When a Ru substitutional on Ir (Ru_Ir) in IrPtSi2 (Pmn2_1) (Ru doping level: 25%) is calculated with r²SCAN (remark: doubtful: the average over energy may be far from the value at the Fermi level itself, and can even change the other way), the electronic DOS in a window of about ±0.4 eV centered on the Fermi energy is 0.169 states/eV per atom. We ran LDA on Sb substituting for Mg (next to 6 Te) in CdMg4SeTe4 (R-3m) (6.25% Sb) and found that its electronic DOS in a window of about ±0.4 eV centered on the Fermi energy is 0.099 states/eV per atom. We ran rev-vdW-DF2 on Cr substituting for Pt (next to 2 S and 4 Se) in Pt2SSe3 (Pm) (1 in 8) and found that its electronic DOS in a window of about ±0.4 eV centered on the Fermi energy is 0.217 states/eV per atom, its spin polarization near the Fermi level is 9.13 %, its net spin magnetic moment per cell is 2.828 μB and its max. atomic spin moment m_s is 2.730 μB. When a La substitutional on Th (La_Th) in ThPt2 (Fd-3m) (substitution level 1/8) is calculated with r2SCAN+SOC, the electronic DOS in a window of about ±0.4 eV centered on the Fermi energy is 0.657 states/eV per atom. When FeO (Fm-3m) is calculated with LDA, the electronic DOS in a window of about ±0.4 eV centered on the Fermi energy is 0.708 states/eV per atom, the spin polarization near the Fermi level is -96.61 % and the max. atomic spin moment m_s is 3.698 μB. In experiments on it, the ordered moment is 4.03 μB (for Fe, for the composition Fe₀.₉₉O, at 8 K, by neutron diffraction, on a powder). We ran GGA-PBEsol on a vanadium substitutional on Ti (next to 3 S and 3 Se) in Ti3SeS2 (P-6m2) (V doping level: 16.7%) and found that its electronic DOS in a window of about ±0.4 eV centered on the Fermi energy is 0.507 states/eV per atom. When pentatantalum trisilicide (Fmmm) is calculated with GGA-PBEsol, the electronic DOS in a window of about ±0.4 eV centered on the Fermi energy is 0.346 states/eV per atom. When a Sc substitutional on Nb (Sc_Nb) in NbMo3Se8 (P-6m2) (substitution level 1/4) is calculated with PBE+D3(BJ), the electronic DOS in a window of about ±0.4 eV centered on the Fermi energy is 0.207 states/eV per atom. We ran PBE+D3(BJ) on TiSnSe4 (P-3m1) ((0001) biaxial strain, ε_∥ = +1%) and found that its electronic DOS in a window of about ±0.4 eV centered on the Fermi energy is 0.285 states/eV per atom. When a neutral C vacancy (site 1 of 4) in Ta7NbC8 (C2/m) (32-atom cell) is calculated with GGA-PBE, the electronic DOS in a window of about ±0.4 eV centered on the Fermi energy is 0.341 states/eV per atom. When Sn3C2Ge (P3m1) is calculated with LDA, the electronic DOS in a window of about ±0.4 eV centered on the Fermi energy is 0.237 states/eV per atom. When a neutral vacancy on the O sublattice (V_O) (4-fold site) in InMnO3 (P6_3/mmc) (30 atoms per supercell) is calculated with GGA-PBEsol (remark: not the ground state), the electronic DOS in a window of about ±0.4 eV centered on the Fermi energy is 0.187 states/eV per atom, the spin polarization near the Fermi level is 14.44 %, the net spin magnetic moment per cell is 22.98 μB and the max. atomic spin moment m_s is 3.268 μB. When a Sc substitutional on Ti (Sc_Ti) in ZrGa2-type TiAl2 (substitution level 1/12) is calculated with GGA-PBEsol, the electronic DOS in a window of about ±0.4 eV centered on the Fermi energy is 0.506 states/eV per atom. We ran LDA on LiAg2Ga (Fm-3m) and found that its electronic DOS in a window of about ±0.4 eV centered on the Fermi energy is 0.269 states/eV per atom. We ran GGA-PBEsol on a neutral vacancy on the Mo sublattice (V_Mo) in HfZrMo4 (F-43m) (24 atoms per supercell) and found that its electronic DOS in a window of about ±0.4 eV centered on the Fermi energy is 0.809 states/eV per atom. When a Sn substitutional on W (Sn_W) (next to 3 Ge and 7 Si) in W2Mo2Ge3Si5 (Amm2) (Sn doping level: 16.7%) is calculated with TPSS, the electronic DOS in a window of about ±0.4 eV centered on the Fermi energy is 0.284 states/eV per atom. We ran r²SCAN on Ba2ZrNbO6 (P4/mmm) and found that its electronic DOS in a window of about ±0.4 eV centered on the Fermi energy is 0.206 states/eV per atom. When Pt3CuAl8 (Cmmm) is calculated with GGA-PBEsol, the electronic DOS in a window of about ±0.4 eV centered on the Fermi energy is 0.367 states/eV per atom. We ran r²SCAN on neutral antisite Ge on the Si sublattice (Ge_Si) (site 1 of 2) in SnSiGe2 (R3m) (32 atoms per supercell) and found that its electronic DOS in a window of about ±0.4 eV centered on the Fermi energy is 0.053 states/eV per atom. We ran rev-vdW-DF2 on a Bi substitutional on Se (Bi_Se) (site 1 of 4) in Pt3TeSSe4 (Cm) (substitution level 1/12) and found that its electronic DOS in a window of about ±0.4 eV centered on the Fermi energy is 0.294 states/eV per atom. When O substituting for C (site 2 of 6) in Hf2Ta3NbC6 (Pm) (1 in 12) is calculated with r²SCAN, the electronic DOS in a window of about ±0.4 eV centered on the Fermi energy is 0.238 states/eV per atom. When Hf5TiN6 (P-3m1) is calculated with r²SCAN, the electronic DOS in a window of about ±0.4 eV centered on the Fermi energy is 0.308 states/eV per atom, the modulus of rigidity (Hill average) is 172.1 GPa, the isotropic Young's modulus in the Voigt–Reuss–Hill (VRH) scheme is 427.9 GPa, the C11 is 492.6 GPa, the C12 is 150.6 GPa and the C13 is 189.7 GPa. When a Se substitutional on S (Se_S) (next to 3 Co and 1 S) in FeCo3S8 (R-3) (substitution level 1/16) is calculated with GGA-PBEsol, the electronic DOS in a window of about ±0.4 eV centered on the Fermi energy is 0.425 states/eV per atom, the spin polarization near the Fermi level is 61.11 %, the net spin magnetic moment per cell is 5.906 μB and the max. atomic spin moment m_s is 0.901 μB. When a neutral Ti vacancy (site 2 of 2) in ZrTi3Si8 (Amm2) (36-atom cell) is calculated with r²SCAN, the electronic DOS in a window of about ±0.4 eV centered on the Fermi energy is 0.252 states/eV per atom.